Calculated properties

r2SCAN gives Si3C [P63mc] (on the lattice of Ge3C) a density of states within about 0.2 eV of the Fermi level of 0.086 states/eV per atom.

Stillinger-Weber (force field) predicts that ordered HgSe0.8Te0.2 [R3m] (+1.2% uniaxial strain along [0001]) has a lowest optical phonon at the zone centre (negative if imaginary) of 24.26 cm⁻¹.

LDA predicts that Au3Si [Pmmm] has a density of states within about 0.2 eV of the Fermi level of 0.293 states/eV per atom, a mean Fermi velocity of 9.613 10⁵ m/s, a Drude plasma energy (mean over directions) of 7.166 eV and a resistivity times mean free path, ρλ (mean over directions) of 10.30 10⁻¹⁶ Ω m².

r2SCAN predicts that Mg2ZnAsClI2 [Pm] has a volume of 32.2 Å³ per atom.

AM05 gives V2Al3Zn3 [C222] a calculated band gap of 0.00 eV.

PET-OMat-S (machine-learned potential) predicts that LiCuIn2Te3Se [Cm] has a volume of 30.7 Å³ per atom.

r2SCAN gives Ti2TaAl5 [I4/mmm] a density of states within about 0.2 eV of the Fermi level of 0.569 states/eV per atom, a shear modulus (Hill average) of 84.41 GPa, a Young's modulus (Hill average) of 208.4 GPa, an elastic constant C11 of 203.2 GPa, an elastic constant C12 of 103.7 GPa and an elastic constant C13 of 86.48 GPa.

rigid-ion Morse (force field) predicts that Ca2Si3GeO10 [P-1] has a volume of 10.8 Å³ per atom.

HSE06 predicts that KScS2 [P-3m1] has a density of 2.639 g/cm³, a mean distance to the nearest neighbour of 2.756 Å, a lattice constant a of 3.803 Å, a lattice constant c of 7.442 Å and a mean distance from the Sc site to its 6 nearest neighbours of 2.614 Å.

DD-RSH-CAM predicts that ZrSn2S4Se2 [P3m1] (+1.5% uniaxial strain along [11-20]) has a calculated smallest direct gap of 2.175 eV.

Stillinger-Weber (force field) predicts that HgZnSeTe [R3m] has a lowest optical phonon at the zone centre (negative if imaginary) of 57.67 cm⁻¹.

Measurements on unstrained PtS (P42/mmc) find a volume of 18.36 Å³/atom (diffraction). CHGNet 0.3.0 (machine-learned potential) gives cooperite (PtS) (-1% uniaxial strain along [100]) a volume of 19.2 Å³ per atom.